Computed values

At the PET-OMat-S (machine-learned potential) level, stannite-type Cu2HgGeS4 (+1% biaxial strain in the (100) plane) shows an atomic volume of 20.6 Å^3/atom. When unstrained Cu2HgGeS4 (I-42m) is measured, the volume is 19.84 Å³/atom (diffraction).

At the LAK level, BeZrIrAl (P-43m, no. 215) shows a R(589 nm) of 43.40 %, an index of refraction at 589 nm of 4.056, an optical extinction coefficient at a wavelength of 589 nm of 1.761, an index of refraction at 193 nm of 2.005 and an optical extinction coefficient at a wavelength of 193 nm of 2.702.

At the GAM level, Mo3S4 (R-3) shows a formation energy per atom of -0.39 eV per atom.

According to evGW0@r2SCAN, BiAs3Se6 (P2_1/m, no. 11) has a computed smallest direct gap of 1.196 eV.